Computed values

compound & symmetry & system & theory & remark & result & measured \\
\hline
Zr2Ti3N5 & C2/m & at 1.5 GPa & MACE-MPA-0 (machine-learned potential) & - & average volume per atom 10.7 Å³/atom & - \\
B2Fe3Mn & Fmm2, no. 42 & - & DFT (PBEsol) & - & average volume per atom 8.6 Å³/atom & - \\
Sr2CdGaBi4 & I-4m2 & - & PET-OMAD-S (machine-learned potential) & - & incompressibility 36 GPa & - \\
ordered Zr0.5Ti0.5N & P4/mmm, no. 123 & +1.5% uniaxial strain along [001] & PET-MAD-S 1.6 (machine-learned potential) & without LO-TO splitting & ω_max(Γ) 542 cm^-1 & - \\
ordered Mg0.5Zn1.5SnSe3 & P31m, no. 157 & - & DFT-LDA & - & average volume per atom 25.9 Å³/atom & - \\
AlInO3 & R3c, no. 161 & +2.25% biaxial strain in the (0001) plane & HSE06@PBE & - & calculated E_g^dir 3.765 eV & - \\
La2YLuO6 & Pm & - & DFT (PBEsol) & - & calculated energy band gap 3.53 eV & - \\
FePd & Pm-3m, no. 221 & on the lattice of CoFe & EAM (force field) & - & incompressibility 364 GPa & - \\
beta-Fe2O5P & - & at 5 GPa & DFT (PBEsol) & - & net spin moment 0.00 μB per atom & - \\
2H-MoTe2 & - & +0.75% biaxial strain in the (0001) plane & HSE06@PBE & - & calculated energy band gap 1.06 eV & unstrained MoTe2 (P63/mmc): band gap 0.94 eV (room-temperature photoluminescence) \\
ordered Al1.5Ga0.5O3 & Cm, no. 8 & -3% biaxial strain in the (010) plane & DFT (PBEsol) & - & electron effective mass m* 0.36 mₑ & - \\
BN2Sc & P-3m1, no. 164 & - & r2SCAN+rVV10 & - & average volume per atom 9.9 Å³/atom & - \\
LaYAl2O6 & P4/mmm & +1.5% shear strain between [110] and [001] & HSE06@PBE & - & calculated E_g^dir 5.021 eV & - \\
ordered W0.5Mo0.5S0.5Se1.5 & P3m1, no. 156 & - & rVV10 & - & average volume per atom 20.7 Å³/atom & - \\
ordered WS0.75Se1.25 & P3m1, no. 156 & +2% biaxial strain in the (0001) plane & GFN1-xTB (tight binding) & - & electron effective mass m* 0.54 mₑ & - \\
LiSbO2 & P4mm & - & PBE+D3(BJ) & - & lowest Γ-point phonon frequency excluding acoustic modes (imaginary reported as negative) 250.8 cm^-1; mean high-frequency relative permittivity 5.718; mean long-wavelength refractive index 2.391 & - \\